First-principles data

Formula; Symmetry; System; Method; Remark; Result; experiment
tetragonal ScAgTe2; P-421m; -; r²SCAN; -; lattice thermal conductivity in its best direction at 300 K by the Boltzmann equation in r2SCAN 1.10 W/(m K); -
cubic Ir2CdO4; Fd-3m; temperature: 300; r²SCAN; -; "lattice thermal conductivity in its best direction at 300 K by the Boltzmann equation in r2SCAN 26.22 W/(m K); mean lattice thermal conductivity with one isotope of each element at 300 K by the Boltzmann equation in r2SCAN 26.82 W/(m K); share of the heat-carrying phonons' scattering that is by four-phonon collisions at 300 K by the Boltzmann equation in r2SCAN 7.1 %; free path beyond which half of the heat is carried at 300 K by the Boltzmann equation in r2SCAN 98.8 nm; lattice thermal conductivity along a at 300 K by the Boltzmann equation in r2SCAN 26.22 W/(m K); lattice thermal conductivity along b at 300 K by the Boltzmann equation in r2SCAN 26.22 W/(m K)"; -
GeSiAs2; R3m; temperature: 300; r2SCAN+D4; -; "lattice thermal conductivity in its best direction at 300 K by the Boltzmann equation in r2SCAN 61.49 W/(m K); mean lattice thermal conductivity with one isotope of each element at 300 K by the Boltzmann equation in r2SCAN 44.03 W/(m K); share of the heat-carrying phonons' scattering that is by four-phonon collisions at 300 K by the Boltzmann equation in r2SCAN 8.0 %; free path beyond which half of the heat is carried at 300 K by the Boltzmann equation in r2SCAN 256.2 nm; lattice thermal conductivity along a at 300 K by the Boltzmann equation in r2SCAN 61.49 W/(m K); lattice thermal conductivity along b at 300 K by the Boltzmann equation in r2SCAN 61.49 W/(m K)"; -
6H-GaN; P63mc; temperature: 300; r²SCAN; -; "lattice thermal conductivity in its best direction at 300 K by the Boltzmann equation in r2SCAN 177.09 W/(m K); mean lattice thermal conductivity with one isotope of each element at 300 K by the Boltzmann equation in r2SCAN 220.13 W/(m K); share of the heat-carrying phonons' scattering that is by four-phonon collisions at 300 K by the Boltzmann equation in r2SCAN 5.0 %; free path beyond which half of the heat is carried at 300 K by the Boltzmann equation in r2SCAN 272.0 nm; lattice thermal conductivity along a at 300 K by the Boltzmann equation in r2SCAN 177.09 W/(m K); lattice thermal conductivity along b at 300 K by the Boltzmann equation in r2SCAN 177.09 W/(m K)"; GaN (wurtzite, P63mc): thermal conductivity = 215 W/(m K) (in the basal plane, low defect density, natural isotopes)
Sn3SeS2; Pnma; temperature: 300; r2SCAN+rVV10; -; "lattice thermal conductivity in its best direction at 300 K by the Boltzmann equation in r2SCAN 3.10 W/(m K); mean lattice thermal conductivity with one isotope of each element at 300 K by the Boltzmann equation in r2SCAN 1.74 W/(m K); share of the heat-carrying phonons' scattering that is by four-phonon collisions at 300 K by the Boltzmann equation in r2SCAN 10.7 %; free path beyond which half of the heat is carried at 300 K by the Boltzmann equation in r2SCAN 16.4 nm; lattice thermal conductivity along a at 300 K by the Boltzmann equation in r2SCAN 0.91 W/(m K); lattice thermal conductivity along b at 300 K by the Boltzmann equation in r2SCAN 3.10 W/(m K)"; -
tetragonal In2AsP; P-4m2; temperature: 300; r2SCAN+rVV10; -; "lattice thermal conductivity in its best direction at 300 K by the Boltzmann equation in r2SCAN 38.97 W/(m K); mean lattice thermal conductivity with one isotope of each element at 300 K by the Boltzmann equation in r2SCAN 38.12 W/(m K); share of the heat-carrying phonons' scattering that is by four-phonon collisions at 300 K by the Boltzmann equation in r2SCAN 33.0 %; free path beyond which half of the heat is carried at 300 K by the Boltzmann equation in r2SCAN 927.9 nm; lattice thermal conductivity along a at 300 K by the Boltzmann equation in r2SCAN 38.97 W/(m K); lattice thermal conductivity along b at 300 K by the Boltzmann equation in r2SCAN 38.97 W/(m K)"; -
tetragonal ZnCdO2; P-4m2; temperature: 300; r²SCAN; -; "lattice thermal conductivity in its best direction at 300 K by the Boltzmann equation in r2SCAN 18.68 W/(m K); mean lattice thermal conductivity with one isotope of each element at 300 K by the Boltzmann equation in r2SCAN 17.26 W/(m K); share of the heat-carrying phonons' scattering that is by four-phonon collisions at 300 K by the Boltzmann equation in r2SCAN 14.4 %; free path beyond which half of the heat is carried at 300 K by the Boltzmann equation in r2SCAN 41.5 nm; lattice thermal conductivity along a at 300 K by the Boltzmann equation in r2SCAN 18.68 W/(m K); lattice thermal conductivity along b at 300 K by the Boltzmann equation in r2SCAN 18.68 W/(m K)"; -
In2GeTe; I-42d; -; r2SCAN+rVV10; -; lattice thermal conductivity in its best direction at 300 K by the Boltzmann equation in r2SCAN 5.63 W/(m K); -
monoclinic SbAsTe3; C2/m; temperature: 300; r2SCAN+rVV10; -; "lattice thermal conductivity in its best direction at 300 K by the Boltzmann equation in r2SCAN 1.82 W/(m K); mean lattice thermal conductivity with one isotope of each element at 300 K by the Boltzmann equation in r2SCAN 1.17 W/(m K); share of the heat-carrying phonons' scattering that is by four-phonon collisions at 300 K by the Boltzmann equation in r2SCAN 8.4 %; free path beyond which half of the heat is carried at 300 K by the Boltzmann equation in r2SCAN 13.3 nm; lattice thermal conductivity along a at 300 K by the Boltzmann equation in r2SCAN 0.67 W/(m K); lattice thermal conductivity along b at 300 K by the Boltzmann equation in r2SCAN 1.82 W/(m K)"; -
MgPo; F-43m; -; r2SCAN+rVV10; -; lattice thermal conductivity in its best direction at 300 K by the Boltzmann equation in r2SCAN 8.27 W/(m K); -
CsGaGe28P4; F-43m; temperature: 300; r²SCAN; -; "lattice thermal conductivity in its best direction at 300 K by the Boltzmann equation in r2SCAN 6.11 W/(m K); mean lattice thermal conductivity with one isotope of each element at 300 K by the Boltzmann equation in r2SCAN 6.43 W/(m K); share of the heat-carrying phonons' scattering that is by four-phonon collisions at 300 K by the Boltzmann equation in r2SCAN 11.4 %; free path beyond which half of the heat is carried at 300 K by the Boltzmann equation in r2SCAN 106.4 nm; lattice thermal conductivity along a at 300 K by the Boltzmann equation in r2SCAN 6.11 W/(m K); lattice thermal conductivity along b at 300 K by the Boltzmann equation in r2SCAN 6.11 W/(m K)"; -
orthorhombic Sn6Hg; Cmcm; temperature: 300; r2SCAN+rVV10; -; "lattice thermal conductivity in its best direction at 300 K by the Boltzmann equation in r2SCAN 2.02 W/(m K); mean lattice thermal conductivity with one isotope of each element at 300 K by the Boltzmann equation in r2SCAN 1.41 W/(m K); share of the heat-carrying phonons' scattering that is by four-phonon collisions in r2SCAN with dispersion forces at 300 K 29 %; free path beyond which half of the heat is carried at 300 K by the Boltzmann equation in r2SCAN 10.3 nm; lattice thermal conductivity along a at 300 K by the Boltzmann equation in r2SCAN 2.02 W/(m K); lattice thermal conductivity along b at 300 K by the Boltzmann equation in r2SCAN 1.33 W/(m K)"; -
orthorhombic AlSi8As; Pmn21; -; r2SCAN+rVV10; -; lattice thermal conductivity in its best direction at 300 K by the Boltzmann equation in r2SCAN 66.90 W/(m K); -
rhombohedral MgHfB2O6; R-3; temperature: 300; r²SCAN; -; "lattice thermal conductivity in its best direction at 300 K by the Boltzmann equation in r2SCAN 10.34 W/(m K); mean lattice thermal conductivity with one isotope of each element at 300 K by the Boltzmann equation in r2SCAN 9.74 W/(m K); share of the heat-carrying phonons' scattering that is by four-phonon collisions at 300 K by the Boltzmann equation in r2SCAN 3.9 %; free path beyond which half of the heat is carried at 300 K by the Boltzmann equation in r2SCAN 41.2 nm; lattice thermal conductivity along a at 300 K by the Boltzmann equation in r2SCAN 10.34 W/(m K); lattice thermal conductivity along b at 300 K by the Boltzmann equation in r2SCAN 10.34 W/(m K)"; -
MgZn3Se4; P-43m; temperature: 300; r²SCAN; -; "lattice thermal conductivity in its best direction at 300 K by the Boltzmann equation in r2SCAN 13.23 W/(m K); mean lattice thermal conductivity with one isotope of each element at 300 K by the Boltzmann equation in r2SCAN 13.95 W/(m K); share of the heat-carrying phonons' scattering that is by four-phonon collisions at 300 K by the Boltzmann equation in r2SCAN 15.6 %; free path beyond which half of the heat is carried at 300 K by the Boltzmann equation in r2SCAN 106.4 nm; lattice thermal conductivity along a at 300 K by the Boltzmann equation in r2SCAN 13.23 W/(m K); lattice thermal conductivity along b at 300 K by the Boltzmann equation in r2SCAN 13.23 W/(m K)"; -
delafossite CuFeO2; R-3m; temperature: 300; r2SCAN+rVV10; without scattering by spins; "lattice thermal conductivity in its best direction at 300 K by the Boltzmann equation in r2SCAN 26.40 W/(m K); mean lattice thermal conductivity with one isotope of each element at 300 K by the Boltzmann equation in r2SCAN 18.72 W/(m K); lattice thermal conductivity along a at 300 K by the Boltzmann equation in r2SCAN 14.35 W/(m K); lattice thermal conductivity along b at 300 K by the Boltzmann equation in r2SCAN 14.35 W/(m K); lattice thermal conductivity along c at 300 K by the Boltzmann equation in r2SCAN 26.40 W/(m K)"; thermal conductivity = 8.6 W/(m K) (301 K)
Pt16Sn16S15; R3; temperature: 300; r²SCAN; -; "lattice thermal conductivity in its best direction at 300 K by the Boltzmann equation in r2SCAN 6.13 W/(m K); mean lattice thermal conductivity with one isotope of each element at 300 K by the Boltzmann equation in r2SCAN 5.31 W/(m K); share of the heat-carrying phonons' scattering that is by four-phonon collisions at 300 K by the Boltzmann equation in r2SCAN 3.6 %; free path beyond which half of the heat is carried at 300 K by the Boltzmann equation in r2SCAN 177.0 nm; lattice thermal conductivity along a at 300 K by the Boltzmann equation in r2SCAN 4.79 W/(m K); lattice thermal conductivity along b at 300 K by the Boltzmann equation in r2SCAN 4.79 W/(m K)"; -
Zn3BeSe4; P-43m; -; r²SCAN; -; lattice thermal conductivity in its best direction at 300 K by the Boltzmann equation in r2SCAN 15.97 W/(m K); -
orthorhombic AlInO3; Pna21; -; r²SCAN; -; lattice thermal conductivity in its best direction at 300 K by the Boltzmann equation in r2SCAN 3.48 W/(m K); -
rhombohedral Zn2SiS2; R3m; temperature: 300; r²SCAN; -; "lattice thermal conductivity in its best direction at 300 K by the Boltzmann equation in r2SCAN 22.99 W/(m K); mean lattice thermal conductivity with one isotope of each element at 300 K by the Boltzmann equation in r2SCAN 22.44 W/(m K); share of the heat-carrying phonons' scattering that is by four-phonon collisions at 300 K by the Boltzmann equation in r2SCAN 11.2 %; free path beyond which half of the heat is carried at 300 K by the Boltzmann equation in r2SCAN 282.0 nm; lattice thermal conductivity along a at 300 K by the Boltzmann equation in r2SCAN 22.99 W/(m K); lattice thermal conductivity along b at 300 K by the Boltzmann equation in r2SCAN 22.99 W/(m K)"; -
SnS; P213; temperature: 300; r2SCAN+rVV10; -; "lattice thermal conductivity in its best direction at 300 K by the Boltzmann equation in r2SCAN 0.99 W/(m K); mean lattice thermal conductivity with one isotope of each element at 300 K by the Boltzmann equation in r2SCAN 1.00 W/(m K); share of the heat-carrying phonons' scattering that is by four-phonon collisions at 300 K by the Boltzmann equation in r2SCAN 7.8 %; free path beyond which half of the heat is carried at 300 K by the Boltzmann equation in r2SCAN 20.4 nm; lattice thermal conductivity along a at 300 K by the Boltzmann equation in r2SCAN 0.99 W/(m K); lattice thermal conductivity along b at 300 K by the Boltzmann equation in r2SCAN 0.99 W/(m K)"; SnS (Pnma): thermal conductivity = 1.23 W/(m K) (polycrystal, 295 K, less the electrons' part, laser flash)
orthorhombic HfCuRbS3; Cmcm; temperature: 300; r²SCAN; -; "lattice thermal conductivity in its best direction at 300 K by the Boltzmann equation in r2SCAN 4.22 W/(m K); mean lattice thermal conductivity with one isotope of each element at 300 K by the Boltzmann equation in r2SCAN 2.79 W/(m K); share of the heat-carrying phonons' scattering that is by four-phonon collisions at 300 K by the Boltzmann equation in r2SCAN 17.0 %; free path beyond which half of the heat is carried at 300 K by the Boltzmann equation in r2SCAN 14.4 nm; lattice thermal conductivity along a at 300 K by the Boltzmann equation in r2SCAN 4.22 W/(m K); lattice thermal conductivity along b at 300 K by the Boltzmann equation in r2SCAN 0.86 W/(m K)"; -
La3BiThO4Te; P4mm; temperature: 300; r²SCAN; -; "lattice thermal conductivity in its best direction at 300 K by the Boltzmann equation in r2SCAN 7.48 W/(m K); mean lattice thermal conductivity with one isotope of each element at 300 K by the Boltzmann equation in r2SCAN 5.84 W/(m K); share of the heat-carrying phonons' scattering that is by four-phonon collisions at 300 K by the Boltzmann equation in r2SCAN 9.0 %; free path beyond which half of the heat is carried at 300 K by the Boltzmann equation in r2SCAN 25.0 nm; lattice thermal conductivity along a at 300 K by the Boltzmann equation in r2SCAN 7.48 W/(m K); lattice thermal conductivity along b at 300 K by the Boltzmann equation in r2SCAN 7.48 W/(m K)"; -
cubic MoLiO2; F-43m; -; r²SCAN; -; lattice thermal conductivity in its best direction at 300 K by the Boltzmann equation in r2SCAN 12.35 W/(m K); -
tetragonal BeSiP2; P-4m2; temperature: 300; r²SCAN; -; "lattice thermal conductivity in its best direction at 300 K by the Boltzmann equation in r2SCAN 159.61 W/(m K); mean lattice thermal conductivity with one isotope of each element at 300 K by the Boltzmann equation in r2SCAN 148.72 W/(m K); share of the heat-carrying phonons' scattering that is by four-phonon collisions at 300 K by the Boltzmann equation in r2SCAN 5.7 %; free path beyond which half of the heat is carried at 300 K by the Boltzmann equation in r2SCAN 280.7 nm; lattice thermal conductivity along a at 300 K by the Boltzmann equation in r2SCAN 159.61 W/(m K); lattice thermal conductivity along b at 300 K by the Boltzmann equation in r2SCAN 159.61 W/(m K)"; -
monoclinic ZrLu4Ge2O12; C2/m; temperature: 300; r²SCAN; -; "lattice thermal conductivity in its best direction at 300 K by the Boltzmann equation in r2SCAN 12.45 W/(m K); mean lattice thermal conductivity with one isotope of each element at 300 K by the Boltzmann equation in r2SCAN 11.52 W/(m K); share of the heat-carrying phonons' scattering that is by four-phonon collisions at 300 K by the Boltzmann equation in r2SCAN 2.9 %; free path beyond which half of the heat is carried at 300 K by the Boltzmann equation in r2SCAN 94.8 nm; lattice thermal conductivity along a at 300 K by the Boltzmann equation in r2SCAN 11.27 W/(m K); lattice thermal conductivity along b at 300 K by the Boltzmann equation in r2SCAN 12.45 W/(m K)"; -
monoclinic GaCdBaF7; C2/c; temperature: 300; r²SCAN; -; "lattice thermal conductivity in its best direction at 300 K by the Boltzmann equation in r2SCAN 0.90 W/(m K); mean lattice thermal conductivity with one isotope of each element at 300 K by the Boltzmann equation in r2SCAN 0.85 W/(m K); share of the heat-carrying phonons' scattering that is by four-phonon collisions at 300 K by the Boltzmann equation in r2SCAN 21.4 %; free path beyond which half of the heat is carried at 300 K by the Boltzmann equation in r2SCAN 5.5 nm; lattice thermal conductivity along a at 300 K by the Boltzmann equation in r2SCAN 0.75 W/(m K); lattice thermal conductivity along b at 300 K by the Boltzmann equation in r2SCAN 0.90 W/(m K)"; -
rhombohedral Sr3BaCs4Sb3AsO12; R3; temperature: 300; r²SCAN; -; "lattice thermal conductivity in its best direction at 300 K by the Boltzmann equation in r2SCAN 0.39 W/(m K); mean lattice thermal conductivity with one isotope of each element at 300 K by the Boltzmann equation in r2SCAN 0.38 W/(m K); share of the heat-carrying phonons' scattering that is by four-phonon collisions at 300 K by the Boltzmann equation in r2SCAN 17.4 %; free path beyond which half of the heat is carried at 300 K by the Boltzmann equation in r2SCAN 8.2 nm; lattice thermal conductivity along a at 300 K by the Boltzmann equation in r2SCAN 0.39 W/(m K); lattice thermal conductivity along b at 300 K by the Boltzmann equation in r2SCAN 0.39 W/(m K)"; -
rhombohedral WAl4Sc2O12; R-3; temperature: 300; r²SCAN; -; "lattice thermal conductivity in its best direction at 300 K by the Boltzmann equation in r2SCAN 10.97 W/(m K); mean lattice thermal conductivity with one isotope of each element at 300 K by the Boltzmann equation in r2SCAN 10.70 W/(m K); share of the heat-carrying phonons' scattering that is by four-phonon collisions at 300 K by the Boltzmann equation in r2SCAN 2.2 %; free path beyond which half of the heat is carried at 300 K by the Boltzmann equation in r2SCAN 74.5 nm; lattice thermal conductivity along a at 300 K by the Boltzmann equation in r2SCAN 10.52 W/(m K); lattice thermal conductivity along b at 300 K by the Boltzmann equation in r2SCAN 10.52 W/(m K)"; -
monoclinic Ir2Pt8Te3Se17; Pm; temperature: 300; r²SCAN; -; "lattice thermal conductivity in its best direction at 300 K by the Boltzmann equation in r2SCAN 39.45 W/(m K); mean lattice thermal conductivity with one isotope of each element at 300 K by the Boltzmann equation in r2SCAN 19.73 W/(m K); share of the heat-carrying phonons' scattering that is by four-phonon collisions at 300 K by the Boltzmann equation in r2SCAN 5.6 %; free path beyond which half of the heat is carried at 300 K by the Boltzmann equation in r2SCAN 103.7 nm; lattice thermal conductivity along a at 300 K by the Boltzmann equation in r2SCAN 14.91 W/(m K); lattice thermal conductivity along b at 300 K by the Boltzmann equation in r2SCAN 39.45 W/(m K)"; -
Nd2Ge2O7; Fd-3m; temperature: 300; r²SCAN; -; "lattice thermal conductivity in its best direction at 300 K by the Boltzmann equation in r2SCAN 5.85 W/(m K); mean lattice thermal conductivity with one isotope of each element at 300 K by the Boltzmann equation in r2SCAN 5.94 W/(m K); share of the heat-carrying phonons' scattering that is by four-phonon collisions at 300 K by the Boltzmann equation in r2SCAN 8.3 %; free path beyond which half of the heat is carried at 300 K by the Boltzmann equation in r2SCAN 38.5 nm; lattice thermal conductivity along a at 300 K by the Boltzmann equation in r2SCAN 5.85 W/(m K); lattice thermal conductivity along b at 300 K by the Boltzmann equation in r2SCAN 5.85 W/(m K)"; -
orthorhombic HfCa2O4; Pbam; temperature: 300; r²SCAN; -; "lattice thermal conductivity in its best direction at 300 K by the Boltzmann equation in r2SCAN 14.85 W/(m K); mean lattice thermal conductivity with one isotope of each element at 300 K by the Boltzmann equation in r2SCAN 9.26 W/(m K); share of the heat-carrying phonons' scattering that is by four-phonon collisions at 300 K by the Boltzmann equation in r2SCAN 5.5 %; free path beyond which half of the heat is carried at 300 K by the Boltzmann equation in r2SCAN 25.9 nm; lattice thermal conductivity along a at 300 K by the Boltzmann equation in r2SCAN 6.67 W/(m K); lattice thermal conductivity along b at 300 K by the Boltzmann equation in r2SCAN 6.03 W/(m K)"; -